formula & space group & system & functional & result & observed \\
\hline
GeSi11 & No. 156 & - & MACE-MPA-0 (machine-learned potential) & Hill shear modulus 48.14 GPa; Hill-averaged Young's modulus 121.4 GPa; C11 160.5 GPa; C12 53.27 GPa; C13 40.98 GPa; C33 171.5 GPa & - \\
HfTi5C3N3 & Pm & - & GFN1-xTB (tight binding) & Hill shear modulus 119.0 GPa; Hill-averaged Young's modulus 304.4 GPa & - \\
zinc-blende InN & - & - & DFT-PBEsol & Hill shear modulus 52.79 GPa; Hill-averaged Young's modulus 140.2 GPa; C11 173.1 GPa; C12 117.3 GPa; C44 80.83 GPa; ν (Hill average) 0.328 & - \\
B1 MgTe & - & - & PET-OMat-S (machine-learned potential) & Hill shear modulus 31.80 GPa; Hill-averaged Young's modulus 77.58 GPa; E − E_WZ 65.06 meV/atom & - \\
IrCo3Si4 & No. 146 & - & MACE-MPA-0 (machine-learned potential) & Hill shear modulus 115.4 GPa; Hill-averaged Young's modulus 300.3 GPa; C11 397.1 GPa; C12 165.9 GPa; C13 176.8 GPa; C33 436.0 GPa & - \\
PdCoFe2 & No. 47 & - & MACE-MPA-0 (machine-learned potential) & Hill shear modulus 48.23 GPa; Hill-averaged Young's modulus 132.3 GPa & - \\
CdFeCo2 & No. 225 & on the lattice of Co2FeAl & SevenNet-0 (machine-learned potential) & Hill shear modulus 44.69 GPa; Hill-averaged Young's modulus 128.6 GPa; C11 353.7 GPa; C12 348.1 GPa; C44 135.7 GPa; ν (Hill average) 0.439 & - \\
ordered Si0.5Sn0.5 & No. 186 & - & PW91 & Hill shear modulus 36.25 GPa; Hill-averaged Young's modulus 89.37 GPa; relative energy vs. the P3m1 polymorph 36.57 meV/atom; ν (Hill average) 0.233; H_V (empirical estimate) 5.474 GPa; aggregate compressional wave velocity V_P 4.917 km/s & - \\
Al & - & - & CHGNet 0.3.0 (machine-learned potential) & Hill shear modulus 9.35 GPa; Hill-averaged Young's modulus 26.43 GPa; C11 60.32 GPa; C12 46.44 GPa; C44 11.41 GPa; ν (Hill average) 0.414 & shear modulus = 25 GPa (fcc, 298 K), Young's modulus = 70 GPa (fcc), C11 = 108.2 GPa (single crystal, 293 K, isothermal), C12 = 62 GPa (fcc, single crystal, 298 K), C44 = 28.5 GPa (single crystal, 293 K, ultrasonic), Poisson's ratio = 0.34 (pure, soft) \\
α-Sn & - & - & DFT-PBE & Hill shear modulus 20.50 GPa; Hill-averaged Young's modulus 51.64 GPa; C11 55.03 GPa; C12 26.16 GPa; C44 25.93 GPa; ν (Hill average) 0.260 & C11 = 69 GPa (semiconducting form), C12 = 29.3 GPa (gray tin), C44 = 36.2 GPa (gray tin); Sn (I41/amd): shear modulus = 18 GPa, Poisson's ratio = 0.33 (293 K, annealed); Sn (β, I41/amd): Young's modulus = 50 GPa \\
NaBSe2 & No. 38 & - & DFT-PBE & Hill shear modulus 7.97 GPa; Hill-averaged Young's modulus 21.28 GPa; highest Γ-point phonon frequency of the simulation cell 829.9 cm^-1; ν (Hill average) 0.335; aggregate compressional wave velocity V_P 3.238 km/s; transverse wave speed c_T in a polycrystalline solid 1.614 km/s & - \\
B1 SiC & - & - & SevenNet-l3i5 (machine-learned potential) & Hill shear modulus 187.8 GPa; Hill-averaged Young's modulus 467.1 GPa; relative energy vs. the R3m polymorph 745.8 meV/atom; ν (Hill average) 0.244; aggregate compressional wave velocity V_P 11.76 km/s; transverse wave speed c_T in a polycrystalline solid 6.848 km/s & SiC (4H, P63mc): Poisson's ratio = 0.14 (single crystal, 298 K); SiC (6H, P63mc): shear modulus = 194 GPa (ceramic, representative of fully dense polycrystal); SiC (phase not stated): Young's modulus = 470 GPa (whisker), longitudinal speed of sound = 11.7 km/s (ceramic, armour-grade tile, density 3.155 g/cm3, ultrasonic), transverse speed of sound = 7.54 km/s (ceramic, armour-grade tile, density 3.152 g/cm3, ultrasonic) \\
YScGa2N4 & P2/m & - & PET-OMat-S (machine-learned potential) & Hill shear modulus 55.91 GPa; Hill-averaged Young's modulus 151.7 GPa & - \\
W2TeO9 & Cmmm & - & PET-OMat-S (machine-learned potential) & Hill shear modulus 133.1 GPa; Hill-averaged Young's modulus 327.2 GPa; ν (Hill average) 0.229; aggregate compressional wave velocity V_P 7.787 km/s; transverse wave speed c_T in a polycrystalline solid 4.618 km/s; Debye temperature from elastic constants 629.2 K & - \\
Mg4AlNbO8 & I-4 & - & MACE-MPA-0+D3(BJ) (machine-learned potential) & Hill shear modulus 26.24 GPa; Hill-averaged Young's modulus 71.46 GPa; C11 99.96 GPa; C12 85.34 GPa; C13 72.90 GPa; C33 113.5 GPa & - \\
CdSn2Se3 & No. 164 & - & PET-OMAD-S (machine-learned potential) & Hill shear modulus 20.22 GPa; Hill-averaged Young's modulus 54.13 GPa; C11 80.48 GPa; C12 40.17 GPa; C13 46.92 GPa; C33 74.90 GPa & - \\
AgLiSe & No. 216 & - & PBE+D3(BJ) & Hill shear modulus 16.65 GPa; Hill-averaged Young's modulus 45.30 GPa; C11 72.69 GPa; C12 45.07 GPa; C44 18.86 GPa & - \\
Fe3Sb & Pm-3m & - & PET-OMat-S (machine-learned potential) & Hill shear modulus 51.83 GPa; Hill-averaged Young's modulus 131.6 GPa; C11 143.7 GPa; C12 70.93 GPa; C44 65.69 GPa; ν (Hill average) 0.270 & - \\
Co3GeSi4 & R3 & - & GFN1-xTB (tight binding) & Hill shear modulus 21.29 GPa; Hill-averaged Young's modulus 60.85 GPa; C11 188.6 GPa; C12 128.4 GPa; C13 119.8 GPa; C33 175.3 GPa & - \\
InGa2P2As & I-4m2 & - & GFN1-xTB (tight binding) & Hill shear modulus 32.30 GPa; Hill-averaged Young's modulus 83.93 GPa; C11 116.7 GPa; C12 36.65 GPa; C13 55.22 GPa; C33 99.02 GPa & - \\
wurtzite GaP & P63mc & - & DFT-PBEsol & Hill shear modulus 52.65 GPa; Hill-averaged Young's modulus 130.7 GPa; C11 161.1 GPa; C12 53.22 GPa; C13 35.21 GPa & GaP (F-43m): shear modulus = 55.3 GPa (isotropic average of measured elastic constants); GaP (zincblende, F-43m): Young's modulus = 142.9 GPa (isotropic polycrystal average) \\
GaAlNP & Pmm2 & - & PET-MAD-S 1.6 (machine-learned potential) & Hill shear modulus 71.19 GPa; Hill-averaged Young's modulus 179.2 GPa; ν (Hill average) 0.258; H_V (empirical estimate) 10.75 GPa; aggregate compressional wave velocity V_P 7.487 km/s; transverse wave speed c_T in a polycrystalline solid 4.274 km/s & - \\
PbC3 & No. 115 & on the lattice of SnC3 & PET-OMat-S (machine-learned potential) & Hill shear modulus 57.06 GPa; Hill-averaged Young's modulus 158.2 GPa; C11 300.0 GPa; C12 164.0 GPa; C13 215.1 GPa; C33 332.4 GPa & - \\
AlV6SiC4 & No. 187 & - & PET-OMat-S (machine-learned potential) & Hill shear modulus 141.9 GPa; Hill-averaged Young's modulus 343.9 GPa; C11 361.7 GPa; C12 81.90 GPa; C13 134.1 GPa; C33 370.4 GPa & - \\